First-principles data

MACE-MPA-0 (machine-learned potential) run on C15 HfW2 in Fd-3m, V substituting for W, 1 in 16 finished: ΔE_sub = 0.13 eV
DFT (PBEsol) run on cubic BaZrO3 in Pm-3m finished: atomic volume = 14.6 Å³ per atom [experimental value: volume 14.73 Å³/atom (diffraction)]
DFT (PBEsol) run on ZrPI, neutral Zr vacancy in a sheet, 36-atom cell (remark: doubtful) finished: valence band maximum below the vacuum level = 5.40 eV
DFT (PBE) run on ordered In0.2Ga0.8N in R3m, rhombohedral finished: computed width of the largest electronic gap close to E_F = 0.522 eV, computed gap between the highest occupied and lowest unoccupied levels = 0.522 eV [experimental value: In0.2Ga0.8N (alloy, P63mc): band gap 2.66 eV (film, 45 nm, band-edge photoluminescence peak)]
RPBE run on ferroelectric orthorhombic HfO2, (100)-oriented surface, 10.4 Å thick finished: computed band gap = 4.23 eV [experimental value: bulk HfO2 (phase not stated): band gap 5.78 eV]
DFT (r2SCAN) run on ε-FeSi in P213, cubic, (001)-oriented surface, 8.8 Å thick (remark: doubtful) finished: average nearest-neighbor distance = 2.277 Å, extent of the slab's atomic coordinates along the surface normal = 7.372 Å, minimum distance between any two atoms = 2.254 Å
DFT (PBEsol) run on HfZnO3 in R32, neutral F interstitial, 40-atom cell, from the pure elements finished: ΔE_f = -0.17 eV
PET-MAD-S 1.6 (machine-learned potential) run on ordered WSi1.5Ge0.5 in Amm2, orthorhombic finished: atomic volume = 13.8 Å³ per atom
DFT (PBEsol) run on CdZn5O6 in R3, rhombohedral, Va_{O}^{0} (site 3 of 4), periodic cell with 24 atoms finished: mean outward displacement of first-shell atoms from the defect site = -0.181 Å, displacement d_max of the most displaced host atom = 0.304 Å
r2SCANh run on 6H-SiC in P63mc finished: computed width of the largest electronic gap close to E_F = 3.018 eV, computed gap between the highest occupied and lowest unoccupied levels = 3.018 eV [experimental value: band gap 3.02 eV (6H)]
MACE-MPA-0 (machine-learned potential) run on LiNb2O5 in Pmmn, orthorhombic finished: atomic volume = 12.9 Å³ per atom
optB88-vdW run on Cr in Im-3m, cubic, (110)-oriented surface, 8.0 Å thick (remark: doubtful) finished: computed band gap = 0.00 eV [experimental value: bulk Cr (bcc, Im-3m): band gap 0 eV (a metal, no gap)]
DFT (PBE) run on beta-cristobalite SiO2 in I-42d, tetragonal, Al_{Si}, +1% (001) epitaxial strain, dopant fraction 1/8 finished: computed width of the largest electronic gap close to E_F = 5.481 eV, computed gap between the highest occupied and lowest unoccupied levels = 0.000 eV [experimental value: undoped SiO2 (phase not stated): band gap 9.0 eV (indirect)]
optB88-vdW run on AlWMo in I4mm, tetragonal, (100)-oriented surface, 6.5 Å thick finished: WF = 3.78 eV
r2SCAN+D3(BJ) run on Sn2Pb3Si3 in P3m1 finished: DOS within ~0.4 eV of E_F = 0.127 states/eV per atom
LAK run on MgSnI4Br2, sheet finished: CBM depth below vacuum = 5.08 eV
PET-OMAD-S+D3(BJ) (machine-learned potential) run on ZrSnS4 in P2/m, monoclinic, Br_{S} (next to 2 Sn and 1 Zr), 1 of 16 replaced finished: ΔE_sub = -0.66 eV
DFT (PBEsol) run on Pt3NiAl4 in R3, rhombohedral, Zn_{Ni}, 1 of 4 replaced finished: unit cell dimension a = 6.824 Å, c = 8.366 Å, average bond length at the dopant site (7 nearest neighbors) = 2.687 Å, change in average atomic volume = 1.177 %
DFT (PBEsol) run on Hf2TiC3 in Immm, (001) surface, 14.3 Å film finished: average nearest-neighbor distance = 2.196 Å, extent of the slab's atomic coordinates along the surface normal = 12.52 Å, minimum distance between any two atoms = 2.132 Å
revPBE+D3(BJ) run on AlH3 in Fd-3m, cubic finished: atomic volume = 11.2 Å³ per atom [experimental value: AlH3 (Pnnm): volume 9.52 Å³/atom (293 K, diffraction)]
MACE-MPA-0 (machine-learned potential) run on ordered CsCl0.6Br0.4 in Cmmm, orthorhombic, Br_{Cl}^{0} (site 2 of 2), 30-atom supercell, referenced to the pure elements finished: ΔE_f = 0.26 eV
DFT (PBEsol) run on ordered Si0.5Ge0.5 in I-4m2, tetragonal, Al_{Si} (next to 2 Ge and 2 Si), 1 of 15 replaced finished: ΔE_sub = 0.64 eV
DFT (PBE) run on GaNbC2 in P63mc, hexagonal, (10-10)-oriented surface, 8.9 Å thick finished: γ_surf = 1.72 J m-2
DFT (PBEsol) run on WVSe2S2, 2D form finished: enthalpy of formation = -0.78 eV/atom
DFT (LDA) run on zinc-blende CdTe finished: unit cell dimension a = 6.409 Å, ρ_calc = 6.057 g/cm3, average nearest-neighbor distance = 2.775 Å, average distance from Cd to its 4 nearest neighbors = 2.775 Å [experimental value: a = 6.482 Å (zincblende, 298 K), density 5.86 g/cm³ (300 K)]
HSE06@PBE run on orthorhombic GeS in Pnma, sheet, 3 layers finished: CBM depth below vacuum = 3.27 eV [experimental value: GeS (Pnma): electron affinity 4.11 eV (photoemission ionisation energy minus band gap)]
MACE-MPA-0 (machine-learned potential) run on LiAlSi in P4/nmm, tetragonal, (001)-oriented surface, 6.6 Å thick finished: γ_surf = 0.44 J m-2
revTPSS run on YTaO4 in P21/c, monoclinic, (010)-oriented surface, 4.9 Å thick (remark: doubtful: it includes the strain energy of another functional's geometry) finished: γ_surf = 0.69 J m-2
DFT (PBE) run on Ga2SeS in P-3m1, sheet, 1 layer (remark: doubtful) finished: CBM depth below vacuum = 3.66 eV
PBE+D3(BJ) run on LiGaCl4 in C2/m finished: atomic volume = 20.9 Å³ per atom
DFT (PBE) run on AlGa3AsP3 in R3m, rhombohedral finished: atomic volume = 21.8 Å³ per atom
hybrid DFT (HSE06) run on KGaF4 in I-4m2, tetragonal, (100)-oriented surface, 14.9 Å thick finished: CBM depth below vacuum = 3.20 eV